First-principles data

CdSnF6 (R-3)
functional: PET-MAD-S 1.6 (machine-learned potential)
remark: doubtful: it relaxed to a cell whose proportions differ from the given one's by over 8%
volume: 14.9 Å^3/atom
expt.: volume 15.06 Å³/atom (diffraction)

GeSi5N8 (Pm), -2% biaxial strain in the (001) plane
functional: PBEsol
remark: doubtful
E_strain: 12.35 meV atom⁻¹

Cu12Sn3Sb (Pmm2)
functional: PET-OMat-S (machine-learned potential)
isotropic shear modulus μ (Hill approximation): 33.91 GPa
Young's modulus (Voigt–Reuss–Hill average): 91.40 GPa
Poisson's ratio νH in the Hill approximation: 0.348
longitudinal sound velocity vl (polycrystalline): 4.057 km/s
transverse acoustic velocity vT in polycrystalline form: 1.961 km/s
Debye temperature ΘD from the average sound velocity: 268.5 K

Ti2IrNiSi2 (P2_1/m)
functional: PET-OMat-S (machine-learned potential)
ΔHf: -0.90 eV/atom

ZnO (F-43m), +1.6% uniaxial strain along [111]
functional: PET-MAD-S 1.6+D3(BJ) (machine-learned potential)
volume: 11.7 Å^3/atom
expt.: unstrained ZnO (P63mc): volume 11.90 Å³/atom (293 K, diffraction)

TiMo2ReS8 (P-6m2)
functional: rev-vdW-DF2
volume: 18.1 Å^3/atom

4H-SiC (P6_3mc), under biaxial strain of -1.6% in the (11-20) plane
functional: PBE+rVV10L
directionally averaged hole effective mass (harmonic mean): 0.590 m_e
expt.: unstrained SiC (4H, P63mc): hole mass 1 m_e (density-of-states)

CdSnMgO3 (P4mm), 6 GPa
functional: PBE+D3(BJ)
volume: 13.0 Å^3/atom

Li2ZnCdP2 (P-4m2), uniaxial strain ∥ [100]: +1%
functional: CHGNet 0.3.0 (machine-learned potential)
min. optical phonon freq. at Γ (imag. as negative): 62.82 1/cm

Sr2GaTaO6 (Fm-3m)
functional: PBE
calculated VBM–CBM gap: 4.06 eV

ordered W0.5Mo0.5Si2 (C2/m)
functional: r²SCAN
remark: doubtful: it includes the strain energy of another functional's geometry
ΔHf: -0.38 eV/atom

VGe3 (Pm-3n), uniaxial strain ∥ [111]: +0.8%
functional: PBEsol
lattice constant a: 5.013 Å
crystallographic density Dx: 7.089 g/cm3
mean nearest-neighbor separation: 2.577 Å
shortest bond length from Ge to its first coordination sphere: 2.506 Å
distance from germanium to the furthest atom in its first coordination sphere: 3.088 Å
mean transverse normal strain: -0.402 %

TiZn2 (P6_3/mmc), uniaxial strain ∥ [11-20]: -1%
functional: PBE
mean transverse normal strain: 0.240 %

Ni2GeSi (Pm)
functional: PBE
calculated VBM–CBM gap: 0.00 eV

In2GaAlAs4 (Cm)
functional: PBEsol
crystallographic density Dx: 5.106 g/cm3
mean nearest-neighbor separation: 2.499 Å
lattice constant a: 13.81 Å
unit-cell parameter b: 4.162 Å
c: 7.195 Å
conventional unit cell angle β: 100.1 degrees

Ge5C (P-62m), +2% (0001) biaxial strain, out-of-plane dimension fixed
functional: GFN1-xTB (tight binding)
electronic density of states near the Fermi level (within about 0.4 eV): 0.096 states/eV per atom
E_strain: 9.794 meV atom⁻¹
mean in-plane normal stress in the tension-positive convention: 3.705 GPa